First-principles data

compound, space group, method, result, observed
Rh2CoGeO6, R3, HSE06, sizes of the largest moments within atomic spheres (Co) 2.58 μB, -
CoAs4F18, P2_1/c, HSE06, sizes of the largest moments within atomic spheres (Co) 2.66 μB, -
Li3Ni2SbO6, C2/m, HSE06, sizes of the largest moments within atomic spheres (Ni) 1.70 μB, "ordered moment 1.62 μB (for Ni, at a low temperature, by neutron diffraction, on a powder)"
Mg2CuRb3Br9, C2/m, HSE06, sizes of the largest moments within atomic spheres (Cu) 0.61 μB, -